Simulation summary

Formula & Symmetry & System & Method & Remark & Enthalpy of formation [eV atom⁻¹] & experimental value \\
\hline
AuRbBr3 & #12 & - & SevenNet-0+D3(BJ) (machine-learned potential) & - & -1.1 & - \\
NaPF6 & #225 & - & DFT-PBEsol & - & -2.8 & - \\
Al8C3Si3 & Cm & - & DFT-PBE & - & 0.1 & - \\
Cu3Au-type Pt3V & - & - & DFT-PBE & - & -0.4 & Pt3V (I4/mmm): formation enthalpy = -110 kJ/mol (direct synthesis calorimetry at 1473 K) \\
NiPt2Co & #65 & - & DFT-r2SCAN & doubtful: it includes the strain energy of another functional's geometry & -0.1 & - \\
ordered Sc0.6In0.4N & #12 & - & DFT-PBE & doubtful: it includes the strain energy of another functional's geometry & -1.0 & - \\
Al5PtNi2CoRu & #38 & - & SCAN & doubtful: it includes the strain energy of another functional's geometry & -0.9 & - \\
ordered AsSbSe0.5Te2.5 & #6 & - & PET-OMat-S+D3(BJ) (machine-learned potential) & - & -0.1 & - \\
ordered Rb1.5K0.5SeBr6 & #115 & - & DFT-PBE & - & -1.0 & - \\
thortveitite-type Mg2As2O7 & #12 & - & PBE+D3 & doubtful: it includes the strain energy of another functional's geometry & -1.7 & - \\
Ti2SiGe & P2/m & - & DFT-r2SCAN & doubtful: it includes the strain energy of another functional's geometry & -0.5 & - \\
AgInS2 & Pna21 & - & DFT-r2SCAN & - & -0.6 & - \\
α-MgCl2 & #166 & free-standing 2D crystal, 1 layer thick & PBE+D3(BJ) & - & -2.0 & - \\
GaAl2In9N12 & #157 & - & PET-OMat-S (machine-learned potential) & - & -0.2 & - \\
Al3Ga3Pt3PdLa2 & #156 & - & DFT-PBEsol & - & -0.9 & - \\
ordered NiGaS2Br0.5Cl1.5 & - & free-standing 2D crystal & DFT-r2SCAN & - & -0.7 & - \\
MgSiO3 & #12 & - & RPBE & - & -2.6 & MgSiO3 (Pbca): formation enthalpy = -1546 kJ/mol, or -3.2037 eV/atom (298 K) \\
LiTaO3 & C2/m & - & DFT-PBEsol & - & -2.7 & LiTaO3 (rhombohedral, R3c): formation enthalpy = -2.935 eV/atom (powder, 298 K, oxide melt solution calorimetry with thermochemical cycle) \\
YNaS2 & #166 & - & PET-OMAD-S (machine-learned potential) & - & -1.9 & - \\
wurtzite GaN & P63mc & - & DFT-PBE & doubtful: it includes the strain energy of another functional's geometry & -0.4 & formation enthalpy = -37.7 kcal/mol, or -0.817 eV/atom (standard heat of formation extracted from N2 equilibrium pressure curve, equilibrium N2 pressure) \\
ordered GaTe0.5Se0.5 & #160 & free-standing 2D crystal, 1 layer thick & PBEsol+D3 & doubtful: it includes the strain energy of another functional's geometry & -0.4 & - \\
Hf4CN3 & #139 & - & WC & doubtful: it includes the strain energy of another functional's geometry & -1.9 & - \\
Janus PtSSe & #156 & - & DFT (LDA) & doubtful: it includes the strain energy of another functional's geometry & -0.5 & - \\
Ge2Si & C2/m & - & PET-OMat-S (machine-learned potential) & - & 0.0 & - \\
BN & #187 & - & vdW-DF-cx & - & -1.3 & BN (hexagonal, P63/mmc): formation enthalpy = -254.4 kJ/mol, or -1.318 eV/atom (298 K) \\
chalcopyrite CdGeAs2 & - & - & DFT (LDA) & - & -0.1 & formation enthalpy = -64.8 kJ/mol \\
BiNaSSe & #160 & - & DFT-PBE & doubtful: it includes the strain energy of another functional's geometry & -0.7 & - \\
Al3SbAs2 & #156 & - & DFT-r2SCAN & doubtful: it includes the strain energy of another functional's geometry & -0.5 & - \\
ZrTiN2 & P4/mmm & - & DFT-PBEsol & - & -1.9 & - \\
Bi3Ga2In & #119 & - & DFT-PBE & - & 0.0 & - \\
Th3Co3SnPb2 & Amm2 & - & PET-OMat-S (machine-learned potential) & - & -0.4 & - \\
NbHfCN & #123 & - & PET-OMat-S (machine-learned potential) & - & -1.1 & - \\